Computed values

cobalt palladium silicide (CoPdSi2) (P21, No. 4), (0 0 1) facet, 9.2 Å thin film by LDA -> workfunction 4.91 eV
gamma′-Cu3Al, (1 0 0) facet, 4.2 Å thin film by PBE -> workfunction 4.63 eV
β1-NiZn (P4/mmm), (110) surface, 5.7 Å film by PBEsol -> workfunction 4.62 eV
Te-I, (0001) facet, 21.8 Å thin film by HSEsol -> workfunction 4.92 eV; vs observed: Te (P3121): work function = 4.8 eV (photoelectric)
intermetallic Li2Mg (Cmcm, No. 63), (1 0 0) facet, 7.3 Å thin film by PBE+D3(BJ) -> workfunction 3.58 eV
TlBi2 (P6/mmm), (11-20) surface, 11.5 Å film by PBE -> workfunction 3.76 eV
ReSTe (F-43m, No. 216), (0 0 1) facet, 15.1 Å thin film by PBE -> workfunction 4.69 eV
Ti2SiGe (Pmn21, No. 31), (1 0 0) facet, 9.2 Å thin film by BLYP -> workfunction 3.43 eV
strontium zinc nitride (SrZn2N2) (P2/m, No. 10), (1 1 0) facet, 10.2 Å thin film by PBEsol -> workfunction 3.25 eV
Cu2NI (I-4m2, No. 119), (1 0 0) facet, 5.3 Å thin film by LDA -> workfunction 5.39 eV
TaV (Cmmm), (100) surface, 4.8 Å film by PBEsol -> workfunction 3.72 eV
vanadium selenide (VSe2) (P-3m1, No. 164), nanosheet, 4L by LDA (remark: not the ground state; doubtful) -> workfunction 5.34 eV; vs observed: VSe2 (P-3m1): work function = 5 eV (film, 1 layer, 300 K, synchrotron photoemission)
intermetallic Cu3Sn (P63/mmc, No. 194), (0001) facet, 6.4 Å thin film by PBE -> workfunction 4.58 eV
RuIr (R-3m), (11-20) surface, 5.4 Å film by r2SCAN -> workfunction 4.85 eV
TiTaSiGe (Cm, No. 8), (0 1 0) facet, 5.4 Å thin film by PBE -> workfunction 4.27 eV
Se (Pbam, No. 55), (1 1 0) facet, 7.2 Å thin film by r2SCAN+D4 (remark: doubtful) -> workfunction 5.05 eV; vs observed: Se (grey, P3121): work function = 5.9 eV
delafossite PdCoO2 (R-3m, No. 166), (11-20) facet, 8.4 Å thin film by r2SCAN -> workfunction 4.59 eV; vs observed: PdCoO2 (R-3m): work function = 7.8 eV (single crystal, (0001) face, scanning tunnelling microscopy)
WSeTe, neutral W-on-Te antisite in a sheet, under +1.2% of biaxial strain in its plane, 36-atom cell by PBEsol (remark: doubtful) -> workfunction 4.39 eV
L12 FePd3, (1 1 1) facet, 9.0 Å thin film by r2SCAN -> workfunction 4.92 eV
CsCl-type CoFe, (1 1 0) facet, 12.1 Å thin film by r2SCAN -> workfunction 4.93 eV
CrMnTe2 (P4/mmm), (110) surface, 8.6 Å film by LDA -> workfunction 4.33 eV
tantalum niobium nitride (TaNbN) (P3m1, No. 156), (11-20) facet, 4.7 Å thin film by PBEsol -> workfunction 3.58 eV
L10 TiAl, (1 0 1) facet, 9.2 Å thin film by r2SCAN -> workfunction 4.37 eV
tantalum palladium sulfide (Ta2PdS6), substitutional W on the Ta site in a sheet, 16.7% W doping by PBE -> workfunction 5.28 eV
intermetallic RuNiAl2 (P4/mmm, No. 123), (1 1 0) facet, 8.5 Å thin film by LDA -> workfunction 5.06 eV
TaMoS2Se2 (Cm, No. 8), nanosheet, 1L by LDA (remark: doubtful) -> workfunction 5.92 eV
MnP-type PdGe, (0 1 0) facet, 7.1 Å thin film by PBEsol -> workfunction 4.53 eV
cadmium oxide (CdO), (110) slab, around 8 angstroms thick, outermost cadmium swapped out for mercury by HSE06 (remark: doubtful: this k-mesh is coarse for a metal) -> workfunction 5.87 eV
titanium ruthenium oxide (TiRuO4) (P-421m, No. 113), (1 0 0) facet, 9.3 Å thin film by PBE -> workfunction 6.34 eV
niobium sulfide (NbS2), neutral Nb-on-S antisite defect in a sheet, 36-atom supercell by r2SCAN+SOC (remark: doubtful) -> workfunction 5.27 eV
TiWGe (P-62m), (10-10) surface, 18.2 Å film by PBE -> workfunction 4.28 eV
GeSb2Se4, neutral Ge-on-Sb antisite defect (site 2 of 2) in a sheet, 28-atom supercell by rev-vdW-DF2 (remark: doubtful) -> workfunction 5.38 eV